Simulation summary

## ordered Mg0.2Zn0.8O(100) surface (space group C2/m), film thickness 4.3 Å
r2SCAN+D4 results
remark: doubtful: the gap is so narrow that the bands may be crossed or inverted
calculated minimum direct energy gap: 0.140 eV
measured: Mg0.2Zn0.8O (alloy, Fm-3m): smallest direct gap 4.73 eV (film, abstract says band gap)

## MgZnO2 (space group P4/mmm), (110) surface, 4.2 Å film
LDA results
calculated minimum direct energy gap: 2.621 eV
measured: MgZnO2 (alloy, P63mc): band gap 4.5 eV (film)

## ZrSe3 (space group P2_1/m), two-dimensional crystal, 2 layers thick
r2SCAN+rVV10 results
calculated minimum direct energy gap: 0.957 eV

## ZrO2(100) surface (space group P4_2/nmc), film thickness 7.2 Å
HSE06 results
calculated minimum direct energy gap: 5.146 eV
measured: ZrO2 (tetragonal, P42/nmc): smallest direct gap 5.87 eV (film, nanostructure, 5 nm layers in Al2O3 nanolaminate, Al2O3 absorption subtracted, optical transmission and reflection)